DFT results

At the r²SCAN level, cubic RbCdF3 [Pm-3m] shows a volume per atom of 17.2 Å³/atom. According to r²SCAN, tetragonal RhIr4CuIn2B2 [P4/mbm] has a volume per atom of 13.3 Å³/atom. At the r²SCAN level, tetragonal ThCoGe3 [I4mm] shows a volume per atom of 18.2 Å³/atom. According to r²SCAN, tetragonal NaTlF4 [P4/mmm] has a volume per atom of 12.9 Å³/atom. According to r²SCAN+rVV10, monoclinic Tl2BiCu3Se4 [P2_1/m] has a volume per atom of 23.4 Å³/atom. At the r²SCAN+rVV10 level, TiSnO4 [Cmmm] shows a volume per atom of 11.2 Å³/atom. At the r²SCAN+rVV10 level, tetragonal Hg2GeS4 [I-4] shows a volume per atom of 23.3 Å³/atom. At the r²SCAN level, α-lanthanum metaborate shows a volume per atom of 10.6 Å³/atom. When it is measured, the volume is 10.60 Å³/atom (diffraction). At the r²SCAN+rVV10 level, Lu2MgOs [Fm-3m] shows a volume per atom of 20.2 Å³/atom. At the r²SCAN+rVV10 level, alpha-tin selenide shows a volume per atom of 26.9 Å³/atom. As measured, SnSe (Fm-3m) has a volume of 27.27 Å³/atom (diffraction). At the DFT-LDA level, cubic RbSrPd4 [F-43m] shows a volume per atom of 19.1 Å³/atom. According to r²SCAN, cubic La2LuMg [Fm-3m] has a volume per atom of 32.1 Å³/atom. At the r²SCAN level, orthorhombic SmSF [Amm2] shows a volume per atom of 17.4 Å³/atom. In the lab, SmSF (P4/nmm) shows a volume of 17.18 Å³/atom (diffraction). At the r²SCAN level, CuAl2-type diiron boride shows a volume per atom of 9.2 Å³/atom. In experiments on it, the volume is 9.24 Å³/atom (diffraction). At the r²SCAN+rVV10 level, tetragonal PbTh3Si4O16 [P-4m2] shows a volume per atom of 13.1 Å³/atom. According to r²SCAN, tetragonal Nb5Cu4Si4 [I4/m] has a volume per atom of 14.3 Å³/atom. Experiment gives it a volume of 14.38 Å³/atom (diffraction). At the r²SCAN level, monoclinic Ti3Nb2Ge3 [C2/m] shows a volume per atom of 16.4 Å³/atom. At the GGA-PBE level, Ba3Cu2Au2 [Immm] shows a volume per atom of 30.8 Å³/atom. According to r²SCAN, rhombohedral La2LuScO6 [R3] has a volume per atom of 14.9 Å³/atom. According to r²SCAN, orthorhombic Cr2Fe3GaGe [Cmmm] has a volume per atom of 13.1 Å³/atom. At the r²SCAN level, tetragonal OsRh5P3 [I-4m2] shows a volume per atom of 14.0 Å³/atom. At the r²SCAN+rVV10 level, trigonal K2LiAlCl6 [P-3m1] shows a volume per atom of 23.5 Å³/atom. At the r²SCAN+rVV10 level, rhombohedral LiMoN2 [R3m] shows a volume per atom of 9.5 Å³/atom. According to r²SCAN, Eu2Ir2I [P-6m2] has a volume per atom of 28.2 Å³/atom. According to r²SCAN+rVV10, Li3CdTaO5 [P-1] has a volume per atom of 10.4 Å³/atom. According to r²SCAN, NaYSiSe4 [Ama2] has a volume per atom of 25.7 Å³/atom. According to r²SCAN, tetragonal SmPtSi3 [I4mm] has a volume per atom of 17.6 Å³/atom. According to r²SCAN, trigonal Hf2Pb2B [P-3m1] has a volume per atom of 23.0 Å³/atom. At the r²SCAN level, orthorhombic ZrGeSi2 [Cmcm] shows a volume per atom of 18.5 Å³/atom. According to r²SCAN, Ca2MgZn2 [P4/mbm] has a volume per atom of 25.4 Å³/atom. At the r²SCAN level, trigonal BaGaGeH [P3m1] shows a volume per atom of 21.3 Å³/atom. According to r²SCAN+rVV10, monoclinic NbOCl3 (niobium oxytrichloride) [C2/c] has a volume per atom of 24.6 Å³/atom. When NbOCl3 (P-421m) is measured, the volume is 23.43 Å³/atom (diffraction).